GW (G0W0@PBE) gives Mg$_3$S$_2$Se in P3m1, trigonal a calculated smallest direct gap of 4.503 eV.

When Zn0.75Mg0.25S (alloy, P63mc) is measured, the band gap is 3.95 eV (film, 300 K, optical transmission). PBE0@PBE gives MgZn$_3$S$_4$ in Pm, monoclinic a calculated smallest direct gap of 4.335 eV.

DFT-HSE06 predicts that a nanosheet of WMoTe$_4$ has a calculated smallest direct gap of 1.644 eV.

r2SCAN+D4 predicts that disodium metasilicate in Cmc2$_1$, orthorhombic has a calculated smallest direct gap of 4.864 eV.

HSE06@PBE predicts that Ba2HfZrO6 in Fm-3m (-3% biaxial strain in the (001) plane) has a calculated smallest direct gap of 5.153 eV.

HSE06@PBE predicts that PbHgSe2 in P3m1 has a calculated smallest direct gap of 1.323 eV.

GW (G0W0@PBE) predicts that GeSiS$_4$ in I$\bar{4}$, tetragonal has a calculated smallest direct gap of 4.023 eV.

Measurements on La2O3 (C-form, Ia-3) find an optical gap of 5.6 eV (film, onset of strong absorption, UV absorption edge). DFT-HSE06 predicts that lanthanum sesquioxide in P6/mmm, hexagonal (initial structure: P321) has a calculated smallest direct gap of 3.274 eV.

HSE06@PBE predicts that Hf$_3$Si$_3$N$_8$ in C2, monoclinic has a calculated smallest direct gap of 3.079 eV.

Measurements on GaN (F-43m) find a band gap of 3.3 eV (zincblende, 0 K). DFT-HSE06 predicts that beta-gallium mononitride has a calculated smallest direct gap of 3.042 eV.

PBE+D3(BJ) predicts that W$_3$MoSe$_8$ in Imm2, orthorhombic ((010) biaxial strain, ε$_∥$ = -2.25%, ε$_⊥$ = 0) has a calculated smallest direct gap of 1.056 eV.

DFT (LDA) gives Cd$_4$S$_3$Se in P3m1, trigonal (P = 8 GPa) a calculated smallest direct gap of 0.805 eV.

GLLB-SC gives zirconium chloride in P2/c, monoclinic (P = 3 GPa) a calculated smallest direct gap of 5.512 eV.

Experimentally, unstrained SiO2 (P42/mnm) has an optical gap of 8.75 eV (single crystal, 290 K, optical absorption threshold). HSEsol predicts that silicon(IV) oxide in Ima2, orthorhombic (+2% (001) biaxial strain) has a calculated smallest direct gap of 7.344 eV.

DFT-r2SCAN predicts that cadmium thiochromite thiospinel (antiferromagnetic order between adjacent (001) planes) has a calculated smallest direct gap of 1.833 eV.

HSE06@PBE gives magnesite (MgCO3) in R-3c (+1% biaxial strain in the (0001) plane) a calculated smallest direct gap of 7.628 eV.

Experimentally, ScNbO4 (P2/c) has an optical gap of 4.8 eV (from a fit with excitons, not a Tauc plot, at room temperature, by diffuse reflectance, on a powder). DFT-PBEsol gives scandium orthoniobate in P$\bar{4}$m2, tetragonal a calculated smallest direct gap of 2.198 eV.

HSE06@PBE predicts that GeY$_2$Sb$_2$Te$_7$ in P3m1, trigonal has a calculated smallest direct gap of 0.840 eV.

PBE+D3 predicts that CaSe2 in I4/mmm has a calculated smallest direct gap of 0.406 eV.

HSE06@PBE gives CdAs in Pbca (-0.8% biaxial strain in the (001) plane) a calculated smallest direct gap of 1.016 eV.

DFT-PBEsol predicts that HfZrCl$_8$ in P2, monoclinic has a calculated smallest direct gap of 3.539 eV.

DFT-r2SCAN gives Lu$_4$Ti$_3$O$_{12}$ in R$\bar{3}$, rhombohedral (P = 4 GPa) a calculated smallest direct gap of 3.152 eV.

PBE0@PBE gives Zn$_2$SSe in P$\bar{4}$m2, tetragonal (uniaxial ε_[001] = +2.4%, ε$_⊥$ = 0) a calculated smallest direct gap of 3.114 eV.

MS2 gives In$_3$ScO$_6$ in R3, rhombohedral (in the In$_3$AlO$_6$ lattice) a calculated smallest direct gap of 2.744 eV.